DFT results

trigonal NbSeTe in P-3m1 by PBE+D3(BJ) (remark: without LO-TO splitting) => highest phonon wavenumber at q = 0 (without LO–TO splitting) 267 cm⁻¹
orthorhombic RbNaMnO3 in Cmcm by PBE+U => highest spin moment of any atom 2.980 Bohr magnetons
Ba3TaTi2O9 in P4/mmm, -1% biaxial strain in the (001) plane by r2SCAN => cell volume per atom 13.0 Å³ per atom
TaWS4, 2D slab, strained +2.4% along both in-plane axes by PBE (remark: without LO-TO splitting) => highest phonon wavenumber at q = 0 (without LO–TO splitting) 384 cm⁻¹
mercuric chloride, 2D slab by r2SCAN => calculated E_gap 2.96 eV
orthorhombic BaCuF4 in Cmc2_1, biaxially strained by -1.5% in the (001) plane by PBE => lattice constant a 4.234 angstrom, length of lattice vector b 14.42 angstrom, c 5.910 angstrom, density ρ 5.095 g cm⁻³, mean nearest-neighbour distance 2.115 angstrom, shortest Cu nearest-neighbour distance 1.969 angstrom [observed: BaCuF4 (Cmc21): a = 4.476, b = 13.972, c = 5.551 Å (on the paper's own axes)]
tetragonal barium calcium tungstate in I4/m, biaxially strained by -1.5% in the (110) plane by LDA (remark: doubtful) => electron band mass 0.78 m_0
orthorhombic TaMoIrCo5 in Amm2, biaxially strained by +3% in the (001) plane by LDA => mean density of states in a window of roughly ±0.2 eV centred on E_F 1.015 states/eV per atom, spin polarization P close to the Fermi level 6.75 %, highest spin moment of any atom 0.426 Bohr magnetons